{"compound": "As2Te3", "space_group": "Pnma", "method": "rVV10", "remark": "without LO-TO splitting", "highest optical phonon frequency at Γ [cm^-1]": 195, "expt.": "As2Te3 (alpha, monoclinic, C2/m): highest zone-centre phonon 200 cm⁻¹ (powder, 300 K, Raman spectroscopy)"}
{"compound": "NiAs-type CoS", "space_group": "P63/mmc", "method": "DFT-r2SCAN", "remark": "without LO-TO splitting", "highest optical phonon frequency at Γ [cm^-1]": 326}
{"compound": "barium gold silicide BaAu3Si", "space_group": "I4mm", "method": "PET-MAD-S 1.6 (machine-learned potential)", "remark": "without LO-TO splitting", "highest optical phonon frequency at Γ [cm^-1]": 307}
{"compound": "Na2PSe4Tl", "space_group": "I-42m", "system": "at 6 GPa", "method": "DFT (LDA)", "remark": "without LO-TO splitting", "highest optical phonon frequency at Γ [cm^-1]": 429}
{"compound": "C2Hf3P", "space_group": "P-3m1", "method": "DFT-r2SCAN", "remark": "without LO-TO splitting", "highest optical phonon frequency at Γ [cm^-1]": 618}
{"compound": "intermetallic BaCdGa3", "space_group": "I-4m2", "method": "DFT-r2SCAN", "remark": "without LO-TO splitting", "highest optical phonon frequency at Γ [cm^-1]": 184}
{"compound": "Y2SnTe4", "space_group": "C2/m", "method": "DFT (LDA)", "remark": "without LO-TO splitting", "highest optical phonon frequency at Γ [cm^-1]": 184}
{"compound": "In2GaBBi2Sb2", "space_group": "Pmm2", "method": "PET-OMAD-S (machine-learned potential)", "remark": "without LO-TO splitting", "highest optical phonon frequency at Γ [cm^-1]": 498}
{"compound": "As2Ga3P", "space_group": "Cmc21", "method": "DFT-r2SCAN", "remark": "without LO-TO splitting", "highest optical phonon frequency at Γ [cm^-1]": 366}
{"compound": "intermetallic SrMgCd5", "space_group": "I-4m2", "method": "PET-MAD-S 1.6 (machine-learned potential)", "remark": "without LO-TO splitting", "highest optical phonon frequency at Γ [cm^-1]": 264}
{"compound": "Hg8S7Se", "space_group": "P3m1", "method": "PET-MAD-S 1.6 (machine-learned potential)", "remark": "without LO-TO splitting", "highest optical phonon frequency at Γ [cm^-1]": 276}
{"compound": "PtSSnTe3", "space_group": "P3m1", "system": "+1% uniaxial strain along [11-20]", "method": "HSE06+D3(BJ)", "remark": "without LO-TO splitting", "highest optical phonon frequency at Γ [cm^-1]": 250}
{"compound": "GaAl3BAs5", "space_group": "R3m", "system": "-2.25% biaxial strain in the (0001) plane", "method": "DFT-r2SCAN", "remark": "without LO-TO splitting", "highest optical phonon frequency at Γ [cm^-1]": 643}
{"compound": "mercury oxide HgO2", "space_group": "Pa-3", "system": "at 10 GPa", "method": "DFT-HSE06", "remark": "without LO-TO splitting", "highest optical phonon frequency at Γ [cm^-1]": 963}
{"compound": "CsKSb2SSe3", "space_group": "P1", "system": "-0.75% biaxial strain in the (001) plane", "method": "DFT-PBEsol", "remark": "without LO-TO splitting", "highest optical phonon frequency at Γ [cm^-1]": 317}
{"compound": "intermetallic IrAgCu3", "space_group": "Cm", "system": "+2.4% biaxial strain in the (001) plane", "method": "PET-OMAD-S (machine-learned potential)", "remark": "without LO-TO splitting", "highest optical phonon frequency at Γ [cm^-1]": 242}